How well do first-principles methods describe NaV2O4 (C2/c)?

Volume
- calculated, r2SCANh: 11.68 Å³/atom
- calculated, DFT-PBEsol: 11.19 Å³/atom
- calculated, PBE+D3: 11.38 Å³/atom
- calculated, revPBE+D3: 11.29 Å³/atom
- calculated, B3LYP: 12.11 Å³/atom
- calculated, PBE+U: 12.39 Å³/atom
- calculated, r2SCAN0: 11.59 Å³/atom
- calculated, LAK: 11.84 Å³/atom
- calculated, DFT (LDA): 10.61 Å³/atom
- calculated, hybrid DFT (HSE06): 11.8 Å³/atom
- calculated, DFT (r2SCAN): 11.68 Å³/atom
- calculated, optB86b-vdW: 11.18 Å³/atom
- calculated, PBE0: 11.8 Å³/atom
- calculated, DFT-PBE: 11.85 Å³/atom
- expt.: 11.58 Å³/atom (293 K, diffraction)